First-principles data

* YAuC2 (space group Amm2): DFT-PBEsol (remark: doubtful: it relaxed to a cell whose proportions differ from the given one's by over 8%) volume per atom 14.1 Å3/atom
* InAu2Al (space group P4/mmm, tetragonal): hybrid DFT (HSE06) density of states N(E) averaged over approximately E_F ± 0.2 eV 0.302 states/eV per atom, average electron speed at the Fermi level 12.75 10⁵ m/s
* Cs2AgAs (space group Cmcm, orthorhombic), +4.5% equibiaxial strain in (001): DFT (r2SCAN) longest Ag–neighbour distance in the first coordination sphere 2.554 angstrom, strain component in the direction normal to (001) -3.705 %
* Ti2InC (space group P63/mmc), -1.5% uniaxial strain along [0001]: LDA (VWN) calculated energy gap 0.00 eV; vs measured: unstrained Ti2InC (P63/mmc): band gap 0 eV (a metal, no gap)
* InAl3P3As (space group Pmm2), on the lattice of GaAl3P3As: SCAN calculated smallest direct gap 1.769 eV
* zinc-blende cadmium sulfide (space group F-43m, cubic), +3% (111) biaxial strain, out-of-plane dimension fixed: PET-MAD-S 1.6 (machine-learned potential) E(ε) − E(0) 18.82 meV atom⁻¹, half-trace of the in-plane stress tensor (compression negative) 3.690 GPa
* LaAgNiZn (space group R3m, rhombohedral): DFT (r2SCAN) mass per unit volume 7.587 g/cc, average nearest-neighbour interatomic distance 2.683 angstrom, a-axis length 4.350 angstrom, unit cell dimension c 14.86 angstrom, average Ag-site bond length (10 nearest neighbors) 2.879 angstrom
* MgIn2GeN4 (space group I-42m): SevenNet-l3i5 (machine-learned potential) volume per atom 14.0 Å3/atom
* TiHfZr2 (space group Cmmm): PET-MAD-S 1.6 (machine-learned potential) (remark: without LO-TO splitting) top zone-centre optical mode 164 cm⁻¹
* Sr2SeH2 (space group I4/mmm, tetragonal): DFT-PBEsol total (electronic + ionic) dielectric constant 12.6
* Li2InRhO4 (space group P2/m, monoclinic): hybrid DFT (HSE06) electron band mass 0.90 m₀
* BaCaCdP2 (space group Cmc2_1, orthorhombic): GW (G₀W₀@r2SCAN) calculated smallest direct gap 1.782 eV
* Re6AlGe (space group Pm-3): DFT (LDA) (remark: doubtful: it includes the strain energy of another functional's geometry) E_form 0.28 eV per atom
* Ga4BP4Sb (space group R3m, rhombohedral): DFT (LDA) calculated energy gap 0.00 eV
* hexagonal WC (space group P-6m2): DFT (r2SCAN) density of states N(E) averaged over approximately E_F ± 0.4 eV 0.144 states/eV per atom
* Pt4Mg3In5 (space group P-43m, cubic): hybrid DFT (HSE06) density of states N(E) averaged over approximately E_F ± 0.4 eV 0.394 states/eV per atom
* KTl2TaSe4 (space group I-42m, tetragonal): DFT-PBEsol electron band mass 1.04 m₀
* BaLa2InN (space group P4/mmm, tetragonal): r2SCAN+SOC density of states N(E) averaged over approximately E_F ± 0.2 eV 0.648 states/eV per atom
* Ga2PN (space group P4/mmm, tetragonal), +1.2% equibiaxial strain in (001): PET-OMAD-S (machine-learned potential) volume per atom 13.5 Å3/atom
* Zr2V2CN3 (space group Pm): r2SCAN+rVV10 density of states N(E) averaged over approximately E_F ± 0.2 eV 0.353 states/eV per atom
* RbPtO6I (space group P312, trigonal): r2SCAN+D3(BJ)-ATM total (electronic + ionic) dielectric constant 6.7
* LaCu2Al3 (space group P6/mmm, hexagonal): DFT-PBEsol electron-phonon resistivity at 300 K 17.8 uOhm cm
* Zn2VO4 (space group Fd-3m, cubic): DFT (r2SCAN) volume per atom 10.5 Å3/atom
* AgCdIrH6 (space group F-43m, cubic): hybrid DFT (HSE06) wavenumber of the lowest-lying optical phonon at the Brillouin zone centre (negative if imaginary) -332.9 cm⁻¹
* WRu5 (space group P-62m, hexagonal): HISS calculated energy gap 0.00 eV
* thallium bismuth telluride (space group R3m, rhombohedral): HISS (remark: without LO-TO splitting) top zone-centre optical mode 123 cm⁻¹
* Ti5WGa2 (space group I4/mmm, tetragonal): hybrid DFT (HSE06) (remark: doubtful: the average over energy may be far from the value at the Fermi level itself, and can even change the other way) density of states N(E) averaged over approximately E_F ± 0.2 eV 0.573 states/eV per atom
* Sc2AlN3 (space group Immm, orthorhombic), under an applied pressure of 5 GPa: hybrid DFT (HSE06) volume per atom 10.2 Å3/atom
* BeGeN2 (space group I-42d), +1.6% biaxial strain in the (100) plane, other dimensions held: PET-MAD-S 1.6 (machine-learned potential) E(ε) − E(0) 6.786 meV atom⁻¹, half-trace of the in-plane stress tensor (compression negative) 7.140 GPa
* delafossite PdCoO2, +1.6% (10-10) biaxial strain, out-of-plane dimension fixed: PET-OMat-S (machine-learned potential) (remark: without LO-TO splitting) top zone-centre optical mode 644 cm⁻¹; vs measured: unstrained PdCoO2 (delafossite, R-3m): highest zone-centre phonon 730 cm⁻¹ (single crystal)
* RbNa4AuP2 (space group R-3m, rhombohedral): SCAN+rVV10 volume per atom 24.9 Å3/atom
* CdSn3O4 (space group Amm2, orthorhombic), +2% equibiaxial strain in (001): r2SCAN+rVV10 density of states N(E) averaged over approximately E_F ± 0.2 eV 0.030 states/eV per atom